First-principles data

SevenNet-0 (machine-learned potential) predicts that Ba2NbZrO6 (P4/mmm) (-1.5% biaxial strain in the (100) plane) has an atomic volume of 14.6 Å³ per atom. PET-OMat-S+D3(BJ) (machine-learned potential) gives GaN5O14 (I-4) an atomic volume of 13.4 Å³ per atom. When GaN5O14 (C2) is measured, the volume is 12.78 Å³/atom (173 K, diffraction). GGA-PBEsol predicts that PbI2 (P4_2/mnm) has a D_calc of 5.674 g/cm^3, an average distance from each atom to its closest neighbor of 3.193 Å, a cell parameter a of 7.550 Å, a length of lattice vector c of 4.734 Å and an average distance from the I site to its 3 nearest neighbors of 3.194 Å. In experiments on PbI2 (P-3m1), the density is 6.2 g/cm³ (300 K). r2SCAN meta-GGA predicts that HfGeSi2O8 (I-4m2) has a me* of 0.41 mₑ. PBE+D3(BJ) gives Zn2SSe (P3m1) (remark: without LO-TO splitting) a highest Γ-point phonon frequency of 354 1/cm. PBEsol+D3 predicts that In3GaSe3S (P3m1) (at 8 GPa) has a me* of 0.30 mₑ. Stillinger-Weber (force field) predicts that Zn4HgS5 (R3m) (remark: without LO-TO splitting) has a highest Γ-point phonon frequency of 463 1/cm. revPBE+D3(BJ) gives beta-Si3N4 (P6_3/m) (remark: doubtful: it includes the strain energy of another functional's geometry) an E_f of -1.18 eV/atom. Measurements on Si3N4 (P63/m) find a formation enthalpy of -828 kJ/mol (powder, 298.15 K, fluorine combustion calorimetry). GGA-PBE predicts that Y2LuScO6 (P3m1) (P3m1 order with 30% unlike pairs) has an E_f of -3.51 eV/atom. GGA-PBEsol gives WZrTe8 (P422) (ε_biax = +2% in the (110) plane, all other strains zero) a DOS within ~0.2 eV of EF of 0.298 states/eV per atom, an elastic strain energy of 6.454 meV per atom and an average in-plane stress (σxx + σyy)/2 (tensile > 0) of 1.738 GPa. PBE+D3(BJ) gives GaAlIn2S6 (R3) an atomic volume of 19.7 Å³ per atom. rev-vdW-DF2 predicts that a sheet of Al2MgS4 has an ionization energy of 5.33 eV. PET-MAD-S 1.6 (machine-learned potential) gives PbTaS2 (P6_3/mmc) (biaxial ε∥ = -2.4%, (0001) plane) an elastic strain energy of 15.17 meV per atom and an average in-plane stress (σxx + σyy)/2 (tensile > 0) of -4.768 GPa. GGA-PBEsol gives Zn3SSeTe (P3m1) (-0.5% biaxial strain in the (0001) plane) an εzz (z normal to the (0001) plane) of 0.320 %. r2SCAN meta-GGA predicts that LiInO (P4/mmm) has an atomic volume of 13.3 Å³ per atom. r2SCAN+D3(BJ) predicts that B2NP (Amm2) has a me* of 0.47 mₑ. GGA-PBE gives Al3CuCo (I4mm) a DOS within ~0.2 eV of EF of 0.390 states/eV per atom. r2SCAN meta-GGA gives a sheet of WNbSe4 an electron work function of 5.50 eV. vdW-DF-C09 gives AsSbSeTe2 (R3m) an E_f of -0.14 eV/atom. PET-OMAD-S (machine-learned potential) predicts that ZnHgTe2 (R3m) (+1% biaxial strain in the (0001) plane) (remark: without LO-TO splitting) has a highest Γ-point phonon frequency of 173 1/cm. GGA-PBEsol predicts that Hf2Li4SiGeO10 (P-4m2) (remark: doubtful) has a hole effective mass (harmonic mean over directions) of 0.872 mₑ. WC predicts that NiPd (R-3m) (biaxial ε∥ = -2%, (0001) plane) has a magnetic moment per atom of 0.51 μ_B/atom. GW (G0W0 from PBE) predicts that gamma-CuBr (F-43m) has a computed smallest direct gap of 1.279 eV. Measurements on it find a band gap of 3.07 eV (zinc blende, 0 K, direct). GGA-PBE predicts that Ca2BiNbO6 (Amm2) has a me* of 0.94 mₑ.